{"compound": "L12 FePd3", "space_group": "Pm-3m", "system": "spins ferromagnetic", "method": "MS1", "volume per atom [A^3/atom]": 14.1}
{"compound": "Pb5C3Ge2", "space_group": "P3m1", "method": "PET-MAD-S 1.6 (machine-learned potential)", "bulk modulus B [GPa]": 57}
{"compound": "AgCN", "space_group": "R3m, no. 160", "method": "PET-OMAD-S+D3(BJ) (machine-learned potential)", "remark": "doubtful: it relaxed to a cell whose proportions differ from the given one's by over 8%", "volume per atom [A^3/atom]": 16.0}
{"compound": "MgCu2SnTe4", "space_group": "I-42m, no. 121", "method": "r2SCAN", "formation energy [eV/atom]": -0.39}
{"compound": "V2Pt3", "space_group": "Immm, no. 71", "system": "biaxially strained by -1.5% in the (100) plane", "method": "OFR2", "calculated energy gap [eV]": 0.00}
{"compound": "Er3Co2Zn", "space_group": "P4/mmm, no. 123", "method": "PBEsol", "density [g/cm3]": 10.26, "mean NN distance [Å]": 2.853, "lattice parameter a [Å]": 3.289, "c [Å]": 10.25, "mean first-shell distance ⟨R⟩ for the Er site [Å]": 3.041}
{"compound": "C6H8O2", "space_group": "C2/c, no. 15", "system": "under 8 GPa", "method": "rVV10", "volume per atom [A^3/atom]": 6.8, "measured": "C6H8O2 (C2/c) at ambient pressure: volume 9.31 Å³/atom (150 K, diffraction)"}
{"compound": "Sc2VPO8", "space_group": "I-4m2, no. 119", "system": "under 3 GPa", "method": "PBEsol+U", "hole conductivity effective mass (directional harmonic mean) [m_0]": 4.880}
{"compound": "L12 AgCu3", "space_group": "Pm-3m", "system": "on the lattice of PdCu3", "method": "PBEsol", "bulk modulus B [GPa]": 187}
{"compound": "Sr2FeIr4Ge3", "space_group": "P-4m2, no. 115", "system": "-1.5% uniaxial deformation along [110]", "method": "PBEsol+DMFT", "largest lasting magnetic moment of any d shell in the paramagnetic regime [Bohr magnetons]": 2.495, "maximum equal-time d-shell moment [Bohr magnetons]": 2.732}
{"compound": "Pd6NiBi", "space_group": "P4/mmm", "method": "PBEsol", "elastic modulus C13 [GPa]": 159.4, "elastic modulus C33 [GPa]": 188.9, "elastic modulus C44 [GPa]": 66.71, "maximum spin magnetic moment on a single atom [Bohr magnetons]": 0.693, "E_MCA (positive: easy axis, negative: easy plane) [meV per atom]": -0.065, "uniaxial magnetocrystalline anisotropy constant Ku (positive for easy axis) [MJ/m³]": -0.684}
{"compound": "Rb2NbBr6", "space_group": "C2/m, no. 12", "method": "PBEsol+DMFT", "largest lasting magnetic moment of any d shell in the paramagnetic regime [Bohr magnetons]": 0.929, "maximum equal-time d-shell moment [Bohr magnetons]": 1.669}
{"compound": "KPtAu3C6N6", "space_group": "P312", "method": "HSE06", "remark": "doubtful: a missing or small moment may come from starting with too little spin, or none", "calculated energy gap [eV]": 0.00}
{"compound": "Ta3Mo5", "space_group": "Imm2, no. 44", "system": "under 4 GPa", "method": "PBEsol", "volume per atom [A^3/atom]": 15.8}
{"compound": "Pt3CuGe6", "space_group": "R-3m, no. 166", "system": "+2% uniaxial deformation along [0001]", "method": "r2SCAN", "lattice parameter a [Å]": 4.052, "c [Å]": 37.25, "density [g/cm3]": 10.20, "mean NN distance [Å]": 2.564, "minimum distance from Pt to its nearest neighbors [Å]": 2.517, "distance from platinum to the furthest atom in its first coordination sphere [Å]": 2.713}
{"compound": "GaAl4B3P8", "space_group": "Cm, no. 8", "method": "r2SCAN", "lattice parameter a [Å]": 12.69, "lattice constant b [Å]": 7.260, "c [Å]": 6.254, "density [g/cm3]": 2.794, "mean NN distance [Å]": 2.123, "conventional-cell β [degrees]": 109.1}